Simulation summary

According to DFT (LDA), ordered Ba0.5Sr0.5TiO3 (space group R3m) has a length of lattice vector a of 5.514 Å, a cell length c of 13.52 Å and a density ρ of 5.831 g/cm3.
At the GFN1-xTB (tight binding) level, inverse spinel MgGa2O4 (space group Imma) (-0.8% uniaxial strain along [010]) shows a mean atomic volume of 10.6 Å3/atom.
At the DFT (PBEsol) level, cubic strontium zirconate (+3% biaxial strain in the (111) plane) shows a m_e* of 0.48 mₑ.
At the DFT (PBE) level, CSi11 (space group Pmm2) shows a mean atomic volume of 18.6 Å3/atom.
According to DFT (r2SCAN), CdIn (space group P-6m2) has a frequency of the lowest Γ-point optical mode (negative values denote imaginary frequencies) of 23.91 cm⁻¹.
According to optB86b-vdW, tetragonal barium titanate (remark: doubtful) has a hole effective mass (harmonic mean over directions) of 1.235 mₑ.
As measured, HgTe (F-43m) has a shear modulus of 14.6 GPa (290 K, Hill average from single-crystal stiffnesses) and a Young's modulus of 39.4 GPa (290 K, Hill average from single-crystal stiffnesses). At the Stillinger-Weber (force field) level, wurtzite mercury telluride (space group P63mc) (started as wurtzite) shows a G_Hill of 14.44 GPa, a Young's modulus E in the Hill approximation of 38.89 GPa, a stiffness matrix element C11 of 62.67 GPa, a stiffness matrix element C12 of 33.65 GPa, a stiffness matrix element C13 of 30.61 GPa and a stiffness matrix element C33 of 65.71 GPa.
At the vdW-DF2 level, Ru2IrNi (space group P-6m2) shows a formation energy of 0.07 eV atom⁻¹.
At the revPBE level, ordered Zr0.2Ti0.8N (space group I4/m) (+2% biaxial strain in the (001) plane, other dimensions held) shows a density of states within about 0.2 eV of the Fermi energy of 0.459 states/eV per atom.
According to r²SCAN0, aluminum tantalate (space group P-4m2) has a theoretical smallest direct gap of 5.651 eV.
At the DFT (PBEsol) level, a free-standing 2D crystal of Pt3TeS2Se3 shows an ionization energy of 5.70 eV.
At the DFT (PBEsol) level, NaLi2F3 (space group P-3m1) shows an E − E(P2/m ordering) of -23.69 meV/atom.
As measured, NbN (hexagonal epsilon, P63/mmc) has a bulk modulus of 373 GPa (ceramic, 300 K, ultrasonic measurements). According to DFT (r2SCAN), niobium nitride (space group I41md) has a bulk modulus B of 331 GPa.
At the DFT (PBEsol) level, LaY3O6 (space group R3) shows a hole effective mass (harmonic mean over directions) of 1.769 mₑ.
At the DFT (PBEsol) level, MoCrO6 (space group Amm2) shows a m_e* of 0.87 mₑ.
At the DFT (PBE) level, ScYN2 (space group P3m1) shows a Debye temperature from elastic wave velocities of 451.6 K.